Calculated properties

Calculations on the (101̄0) surface plane of SrMg₂ Laves phase (11.2 Å thick film) with PET-MAD-S 1.6 (machine-learned potential) yield a surface energy γ of 0.6 J/m2.
With PBE, we obtain for the (010) surface plane of Sc₂In₂AlN₅ (Imm2, no. 44) (9.1 Å thick film) an EA of 2.8 eV.
With PBEsol, we obtain for Pb₂HfTiO₆ (P4mm, no. 99) an atomic volume of 13 Å^3/atom.
Calculations on a Sn-for-Sb substitution (Sn_Sb) in a sheet of MnSb₂F₁₂ (doped with 25% tin) with PBEsol+U (remark: doubtful) yield an ionisation energy of 9.6 eV.
Calculations on Ag₃Sn (Pmmn, no. 59) with PBE yield a density of states N(E) averaged over approximately E_F ± 0.2 eV of 0.268 states/eV per atom.
With LDA, we obtain for a 2D form of WMoTe₄ (Pmn2₁, no. 31) (N = 4 layers) (remark: doubtful) an E_vac − E_F of 4.7 eV.
With HSE03, we obtain for the neutral Se vacancy (V_Se) in Hg₂SeTe (R3m, no. 160) (simulation box of 28 atoms) a computed largest eigenvalue gap in the neighborhood of the Fermi level of 0.229 eV and a computed occupied-unoccupied gap of 0.229 eV.
Calculations on CuO (P42/mmc) with RPBE yield a density of states N(E) averaged over approximately E_F ± 0.2 eV of 0.548 states/eV per atom and a Fermi velocity averaged over the Fermi surface of 3.041 10⁵ m/s.
With r2SCAN+D3(BJ), we obtain for a 2D form of HfZrSe₄ (C2/m, no. 12) (N = 2 layers) an average nearest-neighbor distance of 2.669 Å, a thickness excluding van der Waals radii of 9.336 Å and a mean layer spacing of 6.207 Å.
With PET-MAD-S 1.6 (machine-learned potential), we obtain for the (110) surface of ScAlN2 (P4/mmm) (4.3 Å film) a surface energy γ of 1.3 J/m2.
Calculations on neutral Li at an interstitial site (Liᵢ) in Lu₂NbVO₈ (I4̄, no. 82) (simulation box of 24 atoms) with RPBE yield a computed largest eigenvalue gap in the neighborhood of the Fermi level of 2.685 eV and a computed occupied-unoccupied gap of 0.000 eV.
With rev-vdW-DF2, we obtain for a 2D form of 3R-molybdenum disulfide (R3m, no. 160) (N = 2 layers) (remark: doubtful) an EA of 4.3 eV. Measurements on MoS2 (P63/mmc) find an electron affinity of 4 eV.
Calculations on neutral antisite Cu on the Sb sublattice (Cu_Sb) in MgCuSb (I4̄m2, no. 119) ((001)-oriented, in-plane biaxial strain of -1.5%, supercell size 24 atoms) with PBEsol yield a density of states N(E) averaged over approximately E_F ± 0.4 eV of 0.189 states/eV per atom.
Calculations on a neutral H interstitial in AlScInN3 (P3m1) (24-atom cell) with mBJ yield a computed largest eigenvalue gap in the neighborhood of the Fermi level of 2.596 eV and a computed occupied-unoccupied gap of 0.000 eV.
Calculations on YSc5N6 (P-3m1) with LDA yield a density of states N(E) averaged over approximately E_F ± 0.4 eV of 0.042 states/eV per atom.
Calculations on lead (Pb) (Fm3̄m, no. 225) with EAM (force field) yield an atomic volume of 30 Å^3/atom. Experiment gives it a volume of 30.33 Å³/atom (diffraction).
Calculations on an As-for-O substitution (As_O) (next to 2 Ti) in Ba₃TaTi₂O₉ (P3̄m1, no. 164) (substitution level 1/18) with r²SCAN yield a density of states N(E) averaged over approximately E_F ± 0.4 eV of 0.157 states/eV per atom.
With RPBE, we obtain for titanium dioxide-B a computed energy gap of 2.8 eV. In experiments on it, the band gap is 3.0 eV (TiO2 (B), n-type).
With PBEsol, we obtain for a (010) slab of InSn (thickness ≈ 10 Å, indexed as {110} in the underlying cubic cell, Al substituted for the outermost In) (remark: doubtful) a density of states N(E) averaged over approximately E_F ± 0.2 eV of 0.457 states/eV per atom.
Calculations on the (001) surface plane of ZrNb (P2₁/m, no. 11) (5.7 Å thick film) with PBE (remark: doubtful: it includes the strain energy of another functional's geometry) yield a surface energy γ of 1.7 J/m2.
Calculations on the (11-20) surface of NaMoO2 (R-3m) (8.5 Å film) with RPBE yield an E_vac − E_F of 1.9 eV.
With PET-OMat-S (machine-learned potential), we obtain for SnGeSi₄ (Cm, no. 8) an atomic volume of 25 Å^3/atom.
With PBEsol, we obtain for the (100) surface plane of Fe₃Co (Pmma, no. 51) (4.0 Å thick film) an average nearest-neighbor distance of 2.349 Å, a separation of the film's two opposite outermost atomic planes of 2.015 Å and a shortest interatomic distance of 2.327 Å.
Calculations on a (001) slab of nickel monosilicide (NiSi) (thickness ≈ 11 Å, Ge substituted for the outermost Si) with PBEsol yield a computed energy gap of 0.0 eV.
With PBE, we obtain for In₂Sb₂SeTe₅ (Cm, no. 8) a shortest interatomic distance of 2.701 Å.
Calculations on the neutral Te vacancy (V_Te) (site 5 of 5) in W₂Mo₂Te₅SSe₂ (Cm, no. 8) (24-atom cell, chemical potentials of the pure elements) with rVV10 yield a defect formation energy of 2.1 eV.
Calculations on the (101̄0) surface plane of lanthanum yttrium oxide (LaYO₃) (R32, no. 155) (6.9 Å thick film) with WC yield an ionisation energy of 4.3 eV.
With PBE, we obtain for BaSrGa8 (C2/m) an atomic volume of 23 Å^3/atom.
With PBEsol, we obtain for the (100) surface plane of SnGeO₄ (P4̄2₁m, no. 113) (6.9 Å thick film) a computed lowest direct bandgap of 1.785 eV.
With revPBE+D3(BJ), we obtain for the (112̄0) surface plane of Li₂SnN₂ (P3̄m1, no. 164) (8.1 Å thick film) an EA of 3.5 eV.
With LDA, we obtain for the neutral In vacancy (V_In) (site 3 of 4) in In₂SeS (P3m1, no. 156) (simulation box of 32 atoms) (remark: doubtful) a net μ_spin per cell of 0.000 Bohr magnetons and a largest atomic spin magnetic moment of 0.000 Bohr magnetons.
With HSE06@PBE, we obtain for the (110) surface plane of HZO (HfZrO₄) (I4₁/a, no. 88) (3.6 Å thick film) an ionisation energy of 7.3 eV.